DFT results

crystal  symmetry  case  theory  remark  result  observed
Al3 As2 P1  I-4m2  +0.8% isotropic strain within the (110) plane  PET-OMat-S+D3(BJ) (machine-learned potential)  -  volume 22.0 Å³/atom  -
Au1 C1 Nb2  P6_3/mmc  -  PBEsol  -  bulk modulus 213 GPa  -
Co2 Ni1 Y3  P4/mmm  -  HISS  -  theoretical band gap 0.00 eV  -
F10 Hg1 In2 Mg1  P-1  -  r²SCAN  without LO-TO splitting  highest zone-center phonon frequency 593 cm-1  -
Au1 Ba2 In3  Cm  -3% isotropic strain within the (001) plane  HSE06  -  theoretical band gap 0.00 eV  -
lanthanum sesquioxide  R-3  -  r²SCAN  -  formation energy -3.66 eV/atom  La2O3 (P-3m1): formation enthalpy -1790 kJ/mol (298 K, thermochemical tables)
Mg2GeO4  Imma  -  PBEsol  -  bulk modulus 156 GPa  Mg2GeO4 (Pnma): bulk modulus 124.6 GPa (powder, synchrotron XRD in a diamond-anvil cell)
Sc4InN5  Immm  -  PBEsol  -  transverse speed of sound in a polycrystal 5.185 km/s; elastic Debye temperature 757.1 K  -
Eu1 La1 Po2  P4/mmm  -  PBEsol  -  density of states within about 0.2 eV of the Fermi level 0.507 states/eV per atom; mean Fermi velocity 5.371 10⁵ m/s; spin polarisation near the Fermi level 15.57 %; shear modulus (Hill average) 23.26 GPa; Young's modulus (Hill average) 59.65 GPa; elastic constant C11 75.73 GPa  -
K2 Mg1 Se4 Zn2  C2/m  -  LDA  -  formation energy -1.06 eV/atom  -
In4B2N4AsP  Cm  -  r²SCAN  -  theoretical band gap 0.00 eV  -
Au1 C2 S1 Ta4  P-6m2  -  PBEsol  -  volume 13.9 Å³/atom  -